formula	space group	theory	remark	result	experiment
1T-PdTe2	-	DFT-LDA	-	average volume per atom 23 Å^3/atom	volume 23.90 Å³/atom (113 K, diffraction)
SnTe2	P6_3mc	optB86b-vdW	doubtful: it includes the strain energy of another functional's geometry	E_form -0.1 eV/atom	-